We ran SevenNet-0 (machine-learned potential) on CdHgBeTe₃ (Imm2) and found that its volume is 31.2 Å3/atom. When TeSe₃O₁₂ (P2) (strained +3% in shear between [001] and [010]) is calculated with r²SCAN, the calculated minimum direct band gap is 1.634 eV. When LaGe₂NbO₈ (I4̄) is calculated with mBJ, the calculated minimum direct band gap is 3.491 eV. We ran optPBE-vdW on ZrSnPtS6 (Cm) (on the lattice of ZrSnPtSe6) and found that its calculated electronic band gap is 1.05 eV. We ran mBEEF on NiTa (P4/nmm) (+0.75% equibiaxial strain in (001)) and found that its DOS near EF (about ±0.2 eV) is 0.537 states/eV per atom, its average band velocity magnitude at EF is 4.559 10⁵ m/s, its strain energy per atom is 1.238 meV per atom and its direction-averaged in-plane stress σip (positive for tension) is 1.756 GPa. Experiment gives RuSc (Pm-3m) a volume of 16.43 Å³/atom (diffraction). We ran PBEsol on CsCl-type RuSc and found that its volume is 15.9 Å3/atom. When In₂HgSe₂Te₂ (C2) is calculated with PBEsol, the volume is 31.5 Å3/atom. We ran OFR2 on InVSe2 (P-6m2) (+0.75% shear strain between [0001] and [1-100]) and found that its DOS near EF (about ±0.2 eV) is 0.544 states/eV per atom, its average band velocity magnitude at EF is 3.472 10⁵ m/s, its strain energy per atom is 0.059 meV per atom and its shear stress component is 0.095 GPa. We ran HSE06 on Rb2InBiBrCl5 (P1) and found that its volume is 37.1 Å3/atom. Experiment gives unstrained ZnGeN2 (Pna21) a volume of 11.40 Å³/atom (diffraction). When zinc germanium dinitride (I4̄2d) (+0.5% equibiaxial strain in (001)) is calculated with PBEsol, the volume is 11.3 Å3/atom. We ran r²SCAN on AuMg3Zn2 (Amm2) and found that its a-axis length is 4.672 angstrom, its length of lattice vector b is 8.657 angstrom, its cell parameter along the c axis is 5.111 angstrom, its density is 6.437 g/cm³, its mean nearest-neighbour distance is 2.783 angstrom and its average bond length from Au to its 12 closest atoms is 2.876 angstrom. We ran PBEsol on SiGe (Amm2) and found that its volume is 21.3 Å3/atom. When ZrHfS₃Te (Cm) (+1.5% equibiaxial strain in (100)) is calculated with r2SCAN+D3(BJ), the lowest optical phonon frequency at Γ (imaginary shown as negative) is 62.42 cm^-1. When In3GaSb4 (I-42m) is calculated with TM (remark: doubtful: it includes the strain energy of another functional's geometry), the heat of formation is -0.03 eV/atom. When WMg₃As₃ (Cmcm) is calculated with PET-MAD-S 1.6 (machine-learned potential), the volume is 20.3 Å3/atom. We ran r²SCAN on Ti4Cr4C3N (I4mm) and found that its density is 5.822 g/cm³, its mean nearest-neighbour distance is 1.979 angstrom, its a-axis length is 4.273 angstrom, its cell parameter along the c axis is 14.04 angstrom, its average bond length from N to its 6 closest atoms is 2.087 angstrom and its average bond length from C to its 6 closest atoms is 2.096 angstrom.